## Hf1 Mg2 Pd4 Sc1 Sr2 (C222)
PET-OMat-S (machine-learned potential) results
cell volume per atom: 23.4 A^3/atom

## rhombohedral LaFeO$_3$, -2% axial strain in the [0001] direction
r2SCAN+rVV10 results
cell volume per atom: 11.9 A^3/atom
observed: unstrained LaFeO3 (Pnma): volume = 12.10 Å³/atom (50 K, diffraction)

## Al2 In1 N7 Y4 (R3m)
r²SCAN results
cell volume per atom: 12.5 A^3/atom

## GaB2As3 (I-4m2)
DFT-LDA results
cell volume per atom: 15.9 A^3/atom

## Ni5 O16 V4 Zn1 (C2/m)
r²SCAN results
cell volume per atom: 10.6 A^3/atom

## Na2Be2PAs (P-6m2)
r²SCAN results
cell volume per atom: 17.8 A^3/atom

## Ge1 O4 Sn1 (Cmmm), (001)-plane biaxial strain: +1.5%
r²SCAN results
cell volume per atom: 10.9 A^3/atom

## N2H8AtCl (F-43m), at 1.5 GPa
r²SCAN results
cell volume per atom: 11.4 A^3/atom

## Cd5 S1 Se4 (I-4)
PET-OMat-S (machine-learned potential) results
cell volume per atom: 29.1 A^3/atom

## Hg1 S6 Te2 Zn7 (P3m1)
PET-OMat-S+D3(BJ) (machine-learned potential) results
cell volume per atom: 22.3 A^3/atom

## IrB3 (P-6m2)
r2SCAN+SOC results
cell volume per atom: 8.5 A^3/atom

## Al4CO4 (Cmc21), +2.25% uniaxial strain along [001]
CHGNet 0.3.0 (machine-learned potential) results
cell volume per atom: 12.7 A^3/atom
observed: unstrained Al4CO4 (Cmc21): volume = 12.46 Å³/atom (diffraction)

## alpha-SrSiO3 (C2/c), +1.2% biaxial strain in the (001) plane
r²SCAN results
cell volume per atom: 15.1 A^3/atom
observed: unstrained SrSiO3 (C2/c): volume = 14.92 Å³/atom (293 K, diffraction)

## CaAuAl (P-62m)
GGA-PBEsol results
cell volume per atom: 20.8 A^3/atom

## Br1 Cl1 K2 (P-6m2)
GGA-PBEsol results
cell volume per atom: 40.8 A^3/atom

## Mg3 Ni1 O4 (Pm-3m), -3% axial strain in the [110] direction
HSE results
cell volume per atom: 9.0 A^3/atom

## W2Nb (Cmcm)
GGA-PBEsol results
cell volume per atom: 16.2 A^3/atom

## Tl2FBr (R-3m)
HSE results
cell volume per atom: 29.3 A^3/atom

## Ba1 Ni1 Pd1 Si1 (R3m)
HSE results
cell volume per atom: 21.2 A^3/atom

## As1 Au1 Ca1 (P-6m2), +3% axial strain in the [1-100] direction
PET-MAD-S 1.6 (machine-learned potential) results
cell volume per atom: 23.0 A^3/atom

## B1 Ga2 Pd3 (Pmm2)
r2SCAN-L results
cell volume per atom: 14.1 A^3/atom

## Au2 Cl6 Ra1 (Immm)
GGA-PBEsol results
cell volume per atom: 27.5 A^3/atom

## pyrochlore Sc2Si2O7 (Fd-3m), at 8 GPa
PET-OMAD-S+D3(BJ) (machine-learned potential) results
cell volume per atom: 8.7 A^3/atom
observed: Sc2Si2O7 (C2/m) at ambient pressure: volume = 11.47 Å³/atom (diffraction)

## BaPtAs2 (P2/m)
BEEF-vdW results
cell volume per atom: 26.4 A^3/atom

## Hf1 La1 O6 Sb1 (P312)
GGA-PBEsol results
cell volume per atom: 14.3 A^3/atom

## Co2 Mn1 Pb3 (Cmmm)
HSE results
cell volume per atom: 21.8 A^3/atom

## Ga2AlPAs2 (I-4m2)
GGA-PBEsol results
cell volume per atom: 21.9 A^3/atom

## Ge1 S2 Sn1 (Cm)
vdW-DF-cx results
cell volume per atom: 22.3 A^3/atom

## P3 Sr1 (C2/m)
PET-OMat-S (machine-learned potential) results
cell volume per atom: 22.8 A^3/atom

## 1T-Li$_2$NiO$_2$
HSE results
cell volume per atom: 8.3 A^3/atom
observed: Li2NiO2 (Immm): volume = 9.39 Å³/atom (diffraction)

## As1 Fe4 P3 Ra2 (Amm2)
DFT-LDA results
cell volume per atom: 17.9 A^3/atom

## C2 Ge3 La2 Si1 W4 (I4mm)
mBEEF results
cell volume per atom: 16.4 A^3/atom